First-principles data

Calculations on LiCaAgAl (F-43m) with PBEsol yield a cell parameter a of 6.751 angstrom, a volumetric mass density of 3.926 g/cm^3 and an average nearest-neighbor distance ⟨d_NN⟩ of 2.923 angstrom.
With PBEsol, we obtain for the rhodium boride Rh₅B₄ (P6₃/mmc) (uniaxial ε_[112̄0] = +2%, ε_⊥ = 0) an average nearest-neighbor distance ⟨d_NN⟩ of 2.119 angstrom, a distance from rhodium to the closest atom in its first coordination shell of 2.070 angstrom and a longest Rh–neighbour distance in the first coordination sphere of 2.310 angstrom.
Calculations on SnSi₅Ge₆ (Pmm2) (uniaxial [100] strain of -1%) with PBEsol yield a strain energy of 0.983 meV atom⁻¹ and a stress along the uniaxial loading direction (positive for tension) of -1.354 GPa.
Calculations on the sodium potassium mercury telluride NaKHgTe₂ (P4̄m2) with PET-MAD-S 1.6 (machine-learned potential) yield a mean atomic volume of 37.2 Å^3/atom.
Calculations on the manganese zinc sulfide MnZnS₂ (Cm) with PBEsol yield a cell parameter a of 6.488 angstrom, a unit-cell parameter b of 3.813 angstrom, a length of lattice vector c of 6.670 angstrom, a volumetric mass density of 3.922 g/cm^3, an average nearest-neighbor distance ⟨d_NN⟩ of 2.306 angstrom and a β (conventional cell) of 108.8 degrees.
With PBE, we obtain for the calcium strontium hafnium oxide CaSrHf₂O₆ (Amm2) a harmonic average of the effective mass of holes over crystal directions of 1.567 mₑ.
Calculations on Fe₂SbO₅ (I4₁/amd) with SCAN yield a largest on-site spin moment of 3.914 μB.
Calculations on PbSi7C4Ge4 (P3m1) with rev-vdW-DF2 yield a DOS within ~0.4 eV of E_F of 0.256 states/eV per atom.
Calculations on Ga₃B₂As₄Sb (R3m) (biaxial ε_∥ = +1%, (0001) plane) with PBE yield a mean atomic volume of 21.2 Å^3/atom.
Calculations on zinc-blende GaAs with r2SCAN yield a bulk modulus B of 74 GPa. Experimentally, it has a bulk modulus of 76.9 GPa (extrapolated to 0 K).
Calculations on CuP₂SbSe₆ (P3̄1c) (biaxial ε_∥ = +1.6%, (112̄0) plane) with PBE+D3(BJ) yield a mean atomic volume of 23.9 Å^3/atom.
With PBE+U, we obtain for LiCoVF6 (P321) a net spin moment of 0.11 Bohr magnetons per atom.
Calculations on hcp Pd with optB86b-vdW yield a DOS within ~0.2 eV of E_F of 2.333 states/eV per atom, an average Fermi velocity of 2.452 10⁵ m/s, a Voigt–Reuss–Hill shear modulus of 39.40 GPa, a polycrystalline Young's modulus (Hill) of 110.4 GPa, an elastic stiffness coefficient c11 of 252.9 GPa and an elastic stiffness coefficient c12 of 178.7 GPa. Experimentally, Pd (Fm-3m) has a shear modulus of 50 GPa and a Young's modulus of 115 GPa.
With SevenNet-l3i5 (machine-learned potential), we obtain for the niobium rhenium boride NbReB₄ (P6̄m2) a minimum optical phonon frequency ω_min at the Γ point (imaginary modes negative) of -185.5 cm⁻¹.
With PBEsol, we obtain for CrFeCoSi (F-43m) (remark: doubtful) a calculated band gap of 0.00 eV.
Calculations on rock-salt SnTe with r2SCAN (remark: doubtful: the gap is so narrow that the bands may be crossed or inverted) yield a calculated band gap of 0.13 eV. In experiments on SnTe (Fm-3m), the band gap is 0.18 eV (NaCl type, 300 K).
With PET-OMat-S (machine-learned potential), we obtain for the titanium molybdenum carbide Ti₂Mo₂C₃ (R3m) a Voigt–Reuss–Hill shear modulus of 91.51 GPa, a polycrystalline Young's modulus (Hill) of 240.4 GPa, an elastic stiffness coefficient c11 of 415.5 GPa, an elastic stiffness coefficient c12 of 142.2 GPa, an elastic stiffness coefficient c13 of 125.6 GPa and an elastic stiffness coefficient c33 of 330.4 GPa.
Calculations on Ba₂SrTi₂SnO₉ (Cmmm) with PBE+rVV10L (remark: doubtful: it includes the strain energy of another functional's geometry) yield a ΔE_f of -2.91 eV per atom.
With HSE06@PBE, we obtain for demicheleite-(Cl) (BiSCl) (Pnma) (uniaxial [001] strain of +4.5%) a calculated band gap of 2.52 eV. Measurements on unstrained BiSCl (SbSI type, Pnma) find a band gap of 1.89 eV.
Calculations on tetragonal BaTiO₃ with PW91 yield a mean atomic volume of 13.3 Å^3/atom. In the lab, it shows a volume of 12.86 Å³/atom (diffraction).
Calculations on the strontium scandium tantalum oxide Sr₂ScTaO₆ (P4/mmm) with PW91 yield a mean atomic volume of 13.6 Å^3/atom.
With LDA, we obtain for Al2AsN (P4/mmm) (-1.5% uniaxial strain along [100]) a mean atomic volume of 13.2 Å^3/atom.
Calculations on the yttrium tantalum oxide YTaO₄ (P4̄m2) with PBEsol yield a mean atomic volume of 11.2 Å^3/atom. In the lab, YTaO4 (P2/c) shows a volume of 12.25 Å³/atom (diffraction).
Calculations on ordered Ga₀.₅Al₀.₅P (P3m1) with PBE (remark: without LO-TO splitting) yield a highest phonon wavenumber at q = 0 (without LO–TO splitting) of 435 cm⁻¹.